DFT results

VWF6 (R-3) was studied in r2SCAN meta-GGA, where its largest atomic moment equals 2.06 μB, its magnetisation equals 0.54 T, its size of the spin polarisation at Fermi level equals 100 % and its lead of parallel spins over the best other order equals 10 meV per magnetic atom. Sc7Os2Te2 (Imm2) was studied in r2SCAN meta-GGA, where its volume equals 22.1 Å³/atom. RbB5C (I4/mmm) was studied in r2SCAN meta-GGA, where its density equals 3.46 g/cm³, its energy above competing phases equals -10 meV/atom and its cohesive energy equals 5.72 eV/atom. GdBiSb4 (P2_1/m) was studied in r2SCAN meta-GGA, where its density equals 7.56 g/cm³, its energy above competing phases equals 46 meV/atom, its cohesive energy equals 3.16 eV/atom and its states at Fermi level equals 0.17 per eV per atom. K2SrI4 (I-42d) was studied in HSE06 hybrid DFT, where its calculated least direct gap equals 4.71 eV. Gd2HfO5 (Cmcm) was studied in r2SCAN meta-GGA, where its net moment equals 0.00 μB/atom. Within HSE06 hybrid DFT, CaWO4 (I-42m) is found to have a net moment of 0.00 μB/atom. Within r2SCAN meta-GGA, SrCdSbH (P4/nmm) is found to have an electronic permittivity by r2SCAN of 10.02. Within HSE06 hybrid DFT, Cu3TaTe4 (P-43m) is found to have a net moment of 0.00 μB/atom. MnVO3F3 (R3) was studied in r2SCAN+U, where its shear modulus equals 61.1 GPa and its Young's modulus equals 138 GPa. Within HSE06 hybrid DFT, Al3RhO6 (R-3) is found to have a calculated least direct gap of 3.85 eV. Within DFT (PBE), tetragonal BaNi2As2 is found to have an energy of formation of -0.67 eV/atom. Within r2SCAN meta-GGA, CsAgCl2 (C2/c) is found to have an electronic permittivity by r2SCAN of 2.84. Within r2SCAN meta-GGA, Co6NiPd (P6_3/mmc) is found to have a net moment of 1.52 μB/atom. Within r2SCANh, Ca2(SO3)(SO4) (P-1) is found to have an energy of formation of -2.36 eV/atom. Within r2SCAN+D4, HgTe (Pnma) (remark: the crystal is unstable) is found to have an energy given off on taking up O2 of 3.10 eV per molecule. MgZnSi2O6 (C2/c) was studied in DFT (PBE), where its energy of formation equals -2.51 eV/atom. Within DFT (PBE), CrN (R-3m) is found to have a volume of 8.1 Å³/atom. Experiment gives CrN (Fm-3m) a volume of 8.92 Å³/atom (diffraction). Si4P3H7 (P31m) was studied in r2SCAN meta-GGA, where its density equals 1.16 g/cm³ and its cohesive energy equals 3.29 eV/atom. Within r2SCAN+U, with Eu²⁺ and U = 5 eV, SrEuSiO4 (Cmcm) is found to have a position of the lowest empty 4f level by r2SCAN+U of 12.0 eV and a position of the highest filled 4f level by r2SCAN+U of 1.5 eV. Within r2SCAN+U, KFePdF6 (Pmmm) is found to have a largest atomic moment of 4.09 μB, a magnetisation of 0.00 T and a lead of parallel spins over the best other order of -111 meV per magnetic atom. CsSbCl6 (R-3) was studied in r2SCAN meta-GGA, where its energy of formation equals -1.30 eV/atom. Within optB86b-vdW, PtO2 (P63mc) is found to have a volume of 12.0 Å³/atom. TbRhPtGe (Pna2_1) was studied in DFT (PBE), where its bulk modulus equals 139 GPa.